First-principles data

Crystal, Symmetry, System, Functional, Result, lab value
Y₃AgCuAuTe₆, #143, temperature: 300, r²SCAN, lattice thermal conductivity in its best direction at 300 K by the Boltzmann equation in r2SCAN 0.64 W/(m K); mean lattice thermal conductivity with one isotope of each element at 300 K by the Boltzmann equation in r2SCAN 0.58 W/(m K); share of the heat-carrying phonons' scattering that is by four-phonon collisions at 300 K by the Boltzmann equation in r2SCAN 23.5 %; free path beyond which half of the heat is carried at 300 K by the Boltzmann equation in r2SCAN 33.8 nm; lattice thermal conductivity along a at 300 K by the Boltzmann equation in r2SCAN 0.64 W/(m K); lattice thermal conductivity along b at 300 K by the Boltzmann equation in r2SCAN 0.64 W/(m K), -
CuAlTe2, I-42d, temperature: 300, r²SCAN, lattice thermal conductivity in its best direction at 300 K by the Boltzmann equation in r2SCAN 9.84 W/(m K); mean lattice thermal conductivity with one isotope of each element at 300 K by the Boltzmann equation in r2SCAN 10.03 W/(m K); share of the heat-carrying phonons' scattering that is by four-phonon collisions at 300 K by the Boltzmann equation in r2SCAN 16.0 %; free path beyond which half of the heat is carried at 300 K by the Boltzmann equation in r2SCAN 149.7 nm; lattice thermal conductivity along a at 300 K by the Boltzmann equation in r2SCAN 9.84 W/(m K); lattice thermal conductivity along b at 300 K by the Boltzmann equation in r2SCAN 9.84 W/(m K), thermal conductivity = 0.032 W/(cm K) (chalcopyrite)
chalcopyrite CdSiSb₂, -, temperature: 300, r²SCAN, lattice thermal conductivity in its best direction at 300 K by the Boltzmann equation in r2SCAN 6.40 W/(m K); mean lattice thermal conductivity with one isotope of each element at 300 K by the Boltzmann equation in r2SCAN 6.31 W/(m K); share of the heat-carrying phonons' scattering that is by four-phonon collisions at 300 K by the Boltzmann equation in r2SCAN 17.7 %; free path beyond which half of the heat is carried at 300 K by the Boltzmann equation in r2SCAN 190.1 nm; lattice thermal conductivity along a at 300 K by the Boltzmann equation in r2SCAN 6.40 W/(m K); lattice thermal conductivity along b at 300 K by the Boltzmann equation in r2SCAN 6.40 W/(m K), -
CsVN₂, #64, -, r²SCAN, lattice thermal conductivity in its best direction at 300 K by the Boltzmann equation in r2SCAN 6.73 W/(m K), -
Mg4Ta2WO12, R-3, temperature: 300, r²SCAN, lattice thermal conductivity in its best direction at 300 K by the Boltzmann equation in r2SCAN 6.79 W/(m K); mean lattice thermal conductivity with one isotope of each element at 300 K by the Boltzmann equation in r2SCAN 6.66 W/(m K); share of the heat-carrying phonons' scattering that is by four-phonon collisions at 300 K by the Boltzmann equation in r2SCAN 3.1 %; free path beyond which half of the heat is carried at 300 K by the Boltzmann equation in r2SCAN 61.8 nm; lattice thermal conductivity along a at 300 K by the Boltzmann equation in r2SCAN 6.55 W/(m K); lattice thermal conductivity along b at 300 K by the Boltzmann equation in r2SCAN 6.55 W/(m K), -
Be₂Si₂C₃, #119, "temperature: 300, grain: 20", r2SCAN+rVV10, lattice thermal conductivity in its best direction at 300 K by the Boltzmann equation in r2SCAN 78.81 W/(m K); mean lattice thermal conductivity with one isotope of each element at 300 K by the Boltzmann equation in r2SCAN 72.69 W/(m K); share of the heat-carrying phonons' scattering that is by four-phonon collisions at 300 K by the Boltzmann equation in r2SCAN 1.7 %; free path beyond which half of the heat is carried at 300 K by the Boltzmann equation in r2SCAN 107.5 nm; lattice thermal conductivity along a at 300 K by the Boltzmann equation in r2SCAN 78.81 W/(m K); lattice thermal conductivity along b at 300 K by the Boltzmann equation in r2SCAN 78.81 W/(m K), -
AlAsO4, I-4, -, r²SCAN, lattice thermal conductivity in its best direction at 300 K by the Boltzmann equation in r2SCAN 8.22 W/(m K), -
spinel MgRh₂O₄, -, temperature: 300, r²SCAN, lattice thermal conductivity in its best direction at 300 K by the Boltzmann equation in r2SCAN 55.92 W/(m K); mean lattice thermal conductivity with one isotope of each element at 300 K by the Boltzmann equation in r2SCAN 56.21 W/(m K); share of the heat-carrying phonons' scattering that is by four-phonon collisions at 300 K by the Boltzmann equation in r2SCAN 2.7 %; free path beyond which half of the heat is carried at 300 K by the Boltzmann equation in r2SCAN 205.7 nm; lattice thermal conductivity along a at 300 K by the Boltzmann equation in r2SCAN 55.92 W/(m K); lattice thermal conductivity along b at 300 K by the Boltzmann equation in r2SCAN 55.92 W/(m K), -
CaPt₃O₆, #65, "temperature: 300, grain: 1000", r²SCAN, lattice thermal conductivity in its best direction at 300 K by the Boltzmann equation in r2SCAN 50.34 W/(m K); mean lattice thermal conductivity with one isotope of each element at 300 K by the Boltzmann equation in r2SCAN 43.24 W/(m K); share of the heat-carrying phonons' scattering that is by four-phonon collisions at 300 K by the Boltzmann equation in r2SCAN 5.0 %; free path beyond which half of the heat is carried at 300 K by the Boltzmann equation in r2SCAN 165.4 nm; lattice thermal conductivity along a at 300 K by the Boltzmann equation in r2SCAN 42.24 W/(m K); lattice thermal conductivity along b at 300 K by the Boltzmann equation in r2SCAN 35.36 W/(m K), -
zircon-type YVO₄, -, temperature: 300, r²SCAN, lattice thermal conductivity in its best direction at 300 K by the Boltzmann equation in r2SCAN 11.55 W/(m K); mean lattice thermal conductivity with one isotope of each element at 300 K by the Boltzmann equation in r2SCAN 9.29 W/(m K); share of the heat-carrying phonons' scattering that is by four-phonon collisions at 300 K by the Boltzmann equation in r2SCAN 7.9 %; free path beyond which half of the heat is carried at 300 K by the Boltzmann equation in r2SCAN 23.1 nm; lattice thermal conductivity along a at 300 K by the Boltzmann equation in r2SCAN 8.14 W/(m K); lattice thermal conductivity along b at 300 K by the Boltzmann equation in r2SCAN 8.14 W/(m K), "thermal conductivity = 8.9 W/(m K) (in the basal plane, 295 K, quasi-one-dimensional flash method)"
ZrPtGe, #216, temperature: 300, r²SCAN, lattice thermal conductivity in its best direction at 300 K by the Boltzmann equation in r2SCAN 14.34 W/(m K); mean lattice thermal conductivity with one isotope of each element at 300 K by the Boltzmann equation in r2SCAN 15.05 W/(m K); share of the heat-carrying phonons' scattering that is by four-phonon collisions at 300 K by the Boltzmann equation in r2SCAN 3.4 %; free path beyond which half of the heat is carried at 300 K by the Boltzmann equation in r2SCAN 62.7 nm; lattice thermal conductivity along a at 300 K by the Boltzmann equation in r2SCAN 14.34 W/(m K); lattice thermal conductivity along b at 300 K by the Boltzmann equation in r2SCAN 14.34 W/(m K), -
La₃AlO₆, #36, -, r²SCAN, lattice thermal conductivity in its best direction at 300 K by the Boltzmann equation in r2SCAN 4.09 W/(m K); ratio of the lattice thermal conductivity to the linear expansion at 300 K in r2SCAN 0.33 MW/m, -
MgZnS₂, #115, temperature: 300, r²SCAN, lattice thermal conductivity in its best direction at 300 K by the Boltzmann equation in r2SCAN 18.83 W/(m K); mean lattice thermal conductivity with one isotope of each element at 300 K by the Boltzmann equation in r2SCAN 18.50 W/(m K); share of the heat-carrying phonons' scattering that is by four-phonon collisions at 300 K by the Boltzmann equation in r2SCAN 9.3 %; free path beyond which half of the heat is carried at 300 K by the Boltzmann equation in r2SCAN 96.2 nm; lattice thermal conductivity along a at 300 K by the Boltzmann equation in r2SCAN 18.83 W/(m K); lattice thermal conductivity along b at 300 K by the Boltzmann equation in r2SCAN 18.83 W/(m K), -
Ag₃Cd₃Ga₁₁Te₂₀, #146, temperature: 300, r2SCAN+rVV10, lattice thermal conductivity in its best direction at 300 K by the Boltzmann equation in r2SCAN 0.42 W/(m K); mean lattice thermal conductivity with one isotope of each element at 300 K by the Boltzmann equation in r2SCAN 0.39 W/(m K); share of the heat-carrying phonons' scattering that is by four-phonon collisions at 300 K by the Boltzmann equation in r2SCAN 18.9 %; free path beyond which half of the heat is carried at 300 K by the Boltzmann equation in r2SCAN 56.6 nm; lattice thermal conductivity along a at 300 K by the Boltzmann equation in r2SCAN 0.38 W/(m K); lattice thermal conductivity along b at 300 K by the Boltzmann equation in r2SCAN 0.38 W/(m K), -
half-Heusler TaIrSn, -, temperature: 300, r²SCAN, lattice thermal conductivity in its best direction at 300 K by the Boltzmann equation in r2SCAN 21.47 W/(m K); mean lattice thermal conductivity with one isotope of each element at 300 K by the Boltzmann equation in r2SCAN 21.89 W/(m K); share of the heat-carrying phonons' scattering that is by four-phonon collisions at 300 K by the Boltzmann equation in r2SCAN 4.7 %; free path beyond which half of the heat is carried at 300 K by the Boltzmann equation in r2SCAN 64.9 nm; lattice thermal conductivity along a at 300 K by the Boltzmann equation in r2SCAN 21.47 W/(m K); lattice thermal conductivity along b at 300 K by the Boltzmann equation in r2SCAN 21.47 W/(m K), -
gamma-LiBO₂, -, temperature: 300, r²SCAN, lattice thermal conductivity in its best direction at 300 K by the Boltzmann equation in r2SCAN 37.85 W/(m K); mean lattice thermal conductivity with one isotope of each element at 300 K by the Boltzmann equation in r2SCAN 36.49 W/(m K); share of the heat-carrying phonons' scattering that is by four-phonon collisions at 300 K by the Boltzmann equation in r2SCAN 4.0 %; free path beyond which half of the heat is carried at 300 K by the Boltzmann equation in r2SCAN 72.3 nm; lattice thermal conductivity along a at 300 K by the Boltzmann equation in r2SCAN 34.03 W/(m K); lattice thermal conductivity along b at 300 K by the Boltzmann equation in r2SCAN 34.03 W/(m K), -
HfSnO4, Cmmm, temperature: 300, r²SCAN, lattice thermal conductivity in its best direction at 300 K by the Boltzmann equation in r2SCAN 46.48 W/(m K); mean lattice thermal conductivity with one isotope of each element at 300 K by the Boltzmann equation in r2SCAN 33.54 W/(m K); share of the heat-carrying phonons' scattering that is by four-phonon collisions at 300 K by the Boltzmann equation in r2SCAN 3.7 %; free path beyond which half of the heat is carried at 300 K by the Boltzmann equation in r2SCAN 75.2 nm; lattice thermal conductivity along a at 300 K by the Boltzmann equation in r2SCAN 25.29 W/(m K); lattice thermal conductivity along b at 300 K by the Boltzmann equation in r2SCAN 26.95 W/(m K), -
CuAlSi₂As₄, #7, -, r²SCAN, lattice thermal conductivity in its best direction at 300 K by the Boltzmann equation in r2SCAN 26.43 W/(m K), -
Sr₃Zn₃Sb₄, #220, temperature: 300, r²SCAN, lattice thermal conductivity in its best direction at 300 K by the Boltzmann equation in r2SCAN 1.06 W/(m K); share of the heat-carrying phonons' scattering that is by four-phonon collisions at 300 K by the Boltzmann equation in r2SCAN 6.8 %; free path beyond which half of the heat is carried at 300 K by the Boltzmann equation in r2SCAN 21.4 nm; lattice thermal conductivity along a at 300 K by the Boltzmann equation in r2SCAN 1.06 W/(m K); lattice thermal conductivity along b at 300 K by the Boltzmann equation in r2SCAN 1.06 W/(m K); lattice thermal conductivity along c at 300 K by the Boltzmann equation in r2SCAN 1.06 W/(m K), -
phenacite-type Ge₃N₄, -, temperature: 300, r²SCAN, lattice thermal conductivity in its best direction at 300 K by the Boltzmann equation in r2SCAN 104.17 W/(m K); mean lattice thermal conductivity with one isotope of each element at 300 K by the Boltzmann equation in r2SCAN 68.95 W/(m K); share of the heat-carrying phonons' scattering that is by four-phonon collisions at 300 K by the Boltzmann equation in r2SCAN 5.7 %; free path beyond which half of the heat is carried at 300 K by the Boltzmann equation in r2SCAN 83.3 nm; lattice thermal conductivity along a at 300 K by the Boltzmann equation in r2SCAN 37.17 W/(m K); lattice thermal conductivity along b at 300 K by the Boltzmann equation in r2SCAN 37.17 W/(m K), -
stannite-type Cu₂HgSiTe₄, -, temperature: 300, r²SCAN, lattice thermal conductivity in its best direction at 300 K by the Boltzmann equation in r2SCAN 2.72 W/(m K); mean lattice thermal conductivity with one isotope of each element at 300 K by the Boltzmann equation in r2SCAN 2.57 W/(m K); share of the heat-carrying phonons' scattering that is by four-phonon collisions at 300 K by the Boltzmann equation in r2SCAN 19.9 %; free path beyond which half of the heat is carried at 300 K by the Boltzmann equation in r2SCAN 100.0 nm; lattice thermal conductivity along a at 300 K by the Boltzmann equation in r2SCAN 2.72 W/(m K); lattice thermal conductivity along b at 300 K by the Boltzmann equation in r2SCAN 2.72 W/(m K), -
Ac₂Ge₂O₇, #19, temperature: 300, r²SCAN, lattice thermal conductivity in its best direction at 300 K by the Boltzmann equation in r2SCAN 1.26 W/(m K); mean lattice thermal conductivity with one isotope of each element at 300 K by the Boltzmann equation in r2SCAN 1.16 W/(m K); share of the heat-carrying phonons' scattering that is by four-phonon collisions at 300 K by the Boltzmann equation in r2SCAN 11.8 %; free path beyond which half of the heat is carried at 300 K by the Boltzmann equation in r2SCAN 24.3 nm; lattice thermal conductivity along a at 300 K by the Boltzmann equation in r2SCAN 1.11 W/(m K); lattice thermal conductivity along b at 300 K by the Boltzmann equation in r2SCAN 1.09 W/(m K), -
Ba2AuAs, Fm-3m, temperature: 300, r2SCAN+rVV10, lattice thermal conductivity in its best direction at 300 K by the Boltzmann equation in r2SCAN 1.01 W/(m K); mean lattice thermal conductivity with one isotope of each element at 300 K by the Boltzmann equation in r2SCAN 1.01 W/(m K); share of the heat-carrying phonons' scattering that is by four-phonon collisions at 300 K by the Boltzmann equation in r2SCAN 14.0 %; free path beyond which half of the heat is carried at 300 K by the Boltzmann equation in r2SCAN 4.2 nm; lattice thermal conductivity along a at 300 K by the Boltzmann equation in r2SCAN 1.01 W/(m K); lattice thermal conductivity along b at 300 K by the Boltzmann equation in r2SCAN 1.01 W/(m K), -
InSnSiAs, #160, temperature: 300, r2SCAN+rVV10, lattice thermal conductivity in its best direction at 300 K by the Boltzmann equation in r2SCAN 29.75 W/(m K); mean lattice thermal conductivity with one isotope of each element at 300 K by the Boltzmann equation in r2SCAN 30.57 W/(m K); share of the heat-carrying phonons' scattering that is by four-phonon collisions at 300 K by the Boltzmann equation in r2SCAN 21.0 %; free path beyond which half of the heat is carried at 300 K by the Boltzmann equation in r2SCAN 599.5 nm; lattice thermal conductivity along a at 300 K by the Boltzmann equation in r2SCAN 29.75 W/(m K); lattice thermal conductivity along b at 300 K by the Boltzmann equation in r2SCAN 29.75 W/(m K), -
CuHg2AlTe4, I-42m, temperature: 300, r²SCAN, lattice thermal conductivity in its best direction at 300 K by the Boltzmann equation in r2SCAN 1.68 W/(m K); mean lattice thermal conductivity with one isotope of each element at 300 K by the Boltzmann equation in r2SCAN 1.47 W/(m K); share of the heat-carrying phonons' scattering that is by four-phonon collisions in r2SCAN at 300 K 28 %; free path beyond which half of the heat is carried at 300 K by the Boltzmann equation in r2SCAN 25.6 nm; lattice thermal conductivity along a at 300 K by the Boltzmann equation in r2SCAN 1.68 W/(m K); lattice thermal conductivity along b at 300 K by the Boltzmann equation in r2SCAN 1.68 W/(m K), -
Ag₂ZnO₂, #14, -, r²SCAN, lattice thermal conductivity in its best direction at 300 K by the Boltzmann equation in r2SCAN 2.86 W/(m K), -
orthorhombic ZnSnN₂, #33, "temperature: 300, grain: 20", r²SCAN, lattice thermal conductivity in its best direction at 300 K by the Boltzmann equation in r2SCAN 46.73 W/(m K); mean lattice thermal conductivity with one isotope of each element at 300 K by the Boltzmann equation in r2SCAN 53.38 W/(m K); share of the heat-carrying phonons' scattering that is by four-phonon collisions at 300 K by the Boltzmann equation in r2SCAN 6.0 %; free path beyond which half of the heat is carried at 300 K by the Boltzmann equation in r2SCAN 281.9 nm; lattice thermal conductivity along a at 300 K by the Boltzmann equation in r2SCAN 44.58 W/(m K); lattice thermal conductivity along b at 300 K by the Boltzmann equation in r2SCAN 45.55 W/(m K), -
Tl₃InTe₄, #121, temperature: 300, r2SCAN+rVV10, lattice thermal conductivity in its best direction at 300 K by the Boltzmann equation in r2SCAN 0.64 W/(m K); mean lattice thermal conductivity with one isotope of each element at 300 K by the Boltzmann equation in r2SCAN 0.39 W/(m K); share of the heat-carrying phonons' scattering that is by four-phonon collisions at 300 K by the Boltzmann equation in r2SCAN 27.5 %; free path beyond which half of the heat is carried at 300 K by the Boltzmann equation in r2SCAN 4.7 nm; lattice thermal conductivity along a at 300 K by the Boltzmann equation in r2SCAN 0.26 W/(m K); lattice thermal conductivity along b at 300 K by the Boltzmann equation in r2SCAN 0.26 W/(m K), -
olivine-type Ca₂GeO₄, -, -, r²SCAN, lattice thermal conductivity in its best direction at 300 K by the Boltzmann equation in r2SCAN 8.07 W/(m K), -
Zn₂Pt₂SnO₈, #96, -, r²SCAN, lattice thermal conductivity in its best direction at 300 K by the Boltzmann equation in r2SCAN 12.35 W/(m K), -
MgTe, F-43m, temperature: 300, r2SCAN+rVV10, lattice thermal conductivity in its best direction at 300 K by the Boltzmann equation in r2SCAN 15.29 W/(m K); mean lattice thermal conductivity with one isotope of each element at 300 K by the Boltzmann equation in r2SCAN 16.04 W/(m K); share of the heat-carrying phonons' scattering that is by four-phonon collisions at 300 K by the Boltzmann equation in r2SCAN 18.3 %; free path beyond which half of the heat is carried at 300 K by the Boltzmann equation in r2SCAN 122.8 nm; lattice thermal conductivity along a at 300 K by the Boltzmann equation in r2SCAN 15.29 W/(m K); lattice thermal conductivity along b at 300 K by the Boltzmann equation in r2SCAN 15.29 W/(m K), -
LiGaO₂, #122, temperature: 300, r²SCAN, lattice thermal conductivity in its best direction at 300 K by the Boltzmann equation in r2SCAN 32.27 W/(m K); mean lattice thermal conductivity with one isotope of each element at 300 K by the Boltzmann equation in r2SCAN 25.44 W/(m K); share of the heat-carrying phonons' scattering that is by four-phonon collisions at 300 K by the Boltzmann equation in r2SCAN 4.0 %; free path beyond which half of the heat is carried at 300 K by the Boltzmann equation in r2SCAN 78.3 nm; lattice thermal conductivity along a at 300 K by the Boltzmann equation in r2SCAN 21.09 W/(m K); lattice thermal conductivity along b at 300 K by the Boltzmann equation in r2SCAN 21.09 W/(m K), "LiGaO2 (Pna21): thermal conductivity = 17 W/(m K) (single crystal, 295 K, 3-omega)"